DFT results

crystal & space group & system & method & remark & result & experiment \\
\hline
KClO4 & Pnma & - & revPBE & of the electrons alone, at long wavelengths & RI 1.42; birefringence 0.00512 & refractive index = 1.4737 (orthorhombic, anisotropic crystal) \\
marcasite-type OsAs$_2$ & - & - & HSE & - & a-axis length 5.399 angstrom; lattice parameter c 3.012 angstrom & a = 5.412, b = 6.19, c = 3.013 Å (diffraction, on the paper's own axes) \\
gamma-cesium lead triiodide & - & based on the r²SCAN-rVV10 crystal structure & r2SCANh & - & computed E$_g$ 2.5 eV & - \\
h-holmium manganite & - & - & r2SCANh & - & atomic volume 12 A^3/atom & volume = 12.43 Å³/atom (diffraction) \\
wolframite-type magnesium molybdate & P2/c & - & B3LYP & - & a-axis length 4.714 angstrom; b 5.760 angstrom; lattice parameter c 4.913 angstrom; ∠(a, c) 90.13 deg & - \\
trigonal lithium niobate & - & - & r2SCAN+rVV10 & - & atomic volume 10 A^3/atom & volume = 10.62 Å³/atom (293 K, diffraction) \\
MgFe$_2$O$_4$ (magnesium ferrite) & Imma & - & LAK & - & enthalpy of formation -2.2 eV atom⁻¹ & MgFe2O4 (alloy, Fd-3m): formation enthalpy = -1441 kJ/mol (298.15 K, assessed experimental thermochemistry) \\
MnP-type platinum monogermanide & - & - & optB88-vdW & - & enthalpy of formation -0.4 eV atom⁻¹ & formation enthalpy = -90.79 kJ/mol (direct synthesis calorimetry) \\